Computed values

Q: What does vdW-DF2 give for K2LiGaAs2 in Cmce (remark: doubtful: it includes the strain energy of another functional's geometry)?
A: The formation energy is -0.62 eV per atom.

Task: estimate the DFT-r2SCAN result for the point defect B_Hg in tiemannite (HgSe) (B doping level: 25%).
Answer: calculated gap between filled and empty levels 0.000 eV

Task: estimate the DFT-r2SCAN result for the point defect Ca_Sr in LiSrBi in Pnma (1-in-8 replacement).
Answer: lattice constant a 8.145 Å, lattice constant b 4.888 Å, lattice constant c 8.644 Å, mean distance from the doped site to its 16 nearest neighbours 3.705 Å and change in volume per atom -1.233 %

Q: What does DFT-HSE06 give for the point defect V_Ca^{0} (next to 3 Ca, 1 La and 12 Ni) in Ca3LaNi8 in R3m (36 atoms per supercell)?
A: The density of states within about 0.4 eV of the Fermi level is 0.425 states/eV per atom.

Q: What does DFT-HSE06 give for a (100)-oriented surface of AgZn2GaS4 in I-42m (film thickness 13.7 Å)?
A: The mean distance to the nearest neighbour is 2.289 Å, the distance between the film's outermost nuclei is 14.03 Å and the shortest distance between two atoms is 2.180 Å.

Task: estimate the DFT-r2SCAN result for the point defect Ge_In (site 1 of 5) in In5GaPSb5 in Cm (1-in-15 replacement) (remark: doubtful).
Answer: substitution energy 1.06 eV

Task: estimate the DFT-PBEsol result for SrPt4Ga2 in P42/mnm.
Answer: volume 17.4 Å³ per atom

Task: estimate the DFT-r2SCAN result for the point defect Ti_Zr in Ruddlesden-Popper Ba2ZrO4 in I4/mmm (1-in-5 replacement).
Answer: lattice constant a 4.156 Å, lattice constant c 13.46 Å, mean distance from the doped site to its 6 nearest neighbours 1.999 Å and change in volume per atom -2.026 %

Q: What does WC give for Sc3Pt3CuGe2 in P-62m?
A: The density of states within about 0.2 eV of the Fermi level is 0.532 states/eV per atom.

Q: What does DFT-HSE06 give for the point defect Tl_In (4-fold site) in orthorhombic Ba2In2O5 (1-in-8 replacement)?
A: The calculated widest gap near the Fermi level is 1.915 eV and the calculated gap between filled and empty levels is 1.915 eV.
In the lab, Ba2In2O5 (Ima2) shows an optical gap of 2.94 eV (at an unstated temperature, by diffuse reflectance spectroscopy, on a polycrystal).

Q: What does HSEsol give for a (001)-oriented surface of B-Ta2O5 in C2/c (film thickness 10.7 Å)?
A: The calculated band gap is 4.33 eV.
In experiments on bulk Ta2O5 (phase not stated), the band gap is 3.9 eV.

Task: estimate the DFT-r2SCAN result for a (11-20)-oriented surface of Hf4AuGaN2 in P-6m2 (film thickness 6.4 Å).
Answer: mean distance to the nearest neighbour 2.271 Å, distance between the film's outermost nuclei 5.028 Å and shortest distance between two atoms 2.051 Å

Task: estimate the DFT (LDA) result for the point defect Al_Ru^{0} (site 2 of 2) in Ru2CoAl3 in P4/nmm (24-atom supercell, elemental reference states) (remark: doubtful: it includes the strain energy of another functional's geometry).
Answer: formation energy 0.16 eV

Q: What does r2SCAN+rVV10 give for a (110)-oriented surface of Fe2PtPdNi2 in P4/mmm (film thickness 7.4 Å)?
A: The surface energy is 2.39 J/m².

Q: What does DFT-PBEsol give for a neutral Ru vacancy (next to 4 Al, 3 Ta and 1 Ti) in Ti2TaRu6Al3 in P-3m1 (36-atom cell)?
A: The density of states within about 0.4 eV of the Fermi level is 0.649 states/eV per atom.

Q: What does DFT-r2SCAN give for a (10-10)-oriented surface of Y3AuZn2 in P-3m1 (film thickness 13.0 Å)?
A: The surface energy is 1.25 J/m².

Q: What does DFT (LDA) give for a film, in (100) orientation, of HfZrMo (about 8 Å thick, with niobium in place of the outermost zirconium)?
A: The calculated band gap is 0.00 eV.

Task: estimate the LAK result for Pt2Ag7 in P-62m.
Answer: density of states within about 0.4 eV of the Fermi level 0.313 states/eV per atom

Q: What does DFT-r2SCAN give for a neutral Se vacancy (next to 3 Cr and 1 Cu) in Cu2Cr3SbSe8 in R-3m (28-atom cell)?
A: The mean outward shift of the defect site's first shell of neighbours is 0.277 Å and the largest shift of a host atom is 0.638 Å.

Task: estimate the DFT-HSE06 result for In4AlP5 in I-4m2.
Answer: lattice constant a 4.106 Å, lattice constant c 29.07 Å, density 4.343 g/cm³, mean distance to the nearest neighbour 2.502 Å and shortest distance between two atoms 2.409 Å

Task: estimate the TM result for a neutral Te interstitial in Nb3WSeTe7 in Cm (36-atom cell).
Answer: density of states within about 0.4 eV of the Fermi level 0.601 states/eV per atom

Task: estimate the DFT-r2SCAN result for a (110)-oriented surface of Sc2Ag3 in I4/mmm (film thickness 4.9 Å).
Answer: surface energy 1.17 J/m²

Task: estimate the DFT-HSE06 result for the point defect O_i^{0} in LaZrNO2 in Pnma (40 atoms per supercell).
Answer: calculated widest gap near the Fermi level 2.964 eV and calculated gap between filled and empty levels 2.964 eV
As measured, undoped LaZrNO2 (Pnma) has a band gap of 2.8 eV.

Q: What does r2SCAN+rVV10 give for CeCoC2 in Cc (remark: doubtful: it includes the strain energy of another functional's geometry)?
A: The formation energy is -0.36 eV per atom.

Q: What does DFT-r2SCAN give for the point defect Si_Al (site 2 of 2) in Ag3CuAl2 in P3m1 (1-in-8 replacement)?
A: The substitution energy is 0.82 eV.

Task: estimate the SevenNet-0+D3(BJ) (machine-learned potential) result for Zn8Se4Te3S in R3m.
Answer: elastic constant C44 13.79 GPa, highest zone-centre vibration of the computed cell 235.5 cm⁻¹, energy of mixing from Zn2SeTe and Zn2SeS in the R3m structure 13.02 meV/atom, Poisson's ratio (Hill average) 0.378, longitudinal speed of sound in a polycrystal 3.873 km/s and transverse speed of sound in a polycrystal 1.714 km/s

Task: estimate the DFT-HSE06 result for LiCr2IO6 in R3.
Answer: largest spin moment on one atom 2.857 μB

Task: estimate the DFT-HSE06 result for La2Ir2Ni in Immm.
Answer: density of states within about 0.2 eV of the Fermi level 0.365 states/eV per atom

Q: What does DFT-PBEsol give for the (110) surface of Zr4PdAu in P4/mmm (7.0 Å film)?
A: The calculated band gap is 0.00 eV.

Task: estimate the DFT-HSE06 result for Ga5Al3N6As2 in P3m1.
Answer: density of states within about 0.4 eV of the Fermi level 0.075 states/eV per atom

Q: What does OFR2 give for Nb3V3Fe2 in Fmmm (remark: doubtful: it includes the strain energy of another functional's geometry)?
A: The energy of mixing from Nb3Fe and V3Fe in the P4/mmm structure is 102.5 meV/atom.

Task: estimate the PET-OMat-S (machine-learned potential) result for the point defect Ta_Mo^{0} (site 2 of 2) in VMo2TaS8 in P3m1 (36-atom supercell, elemental reference states) (remark: doubtful: it includes the strain energy of another functional's geometry).
Answer: formation energy -0.48 eV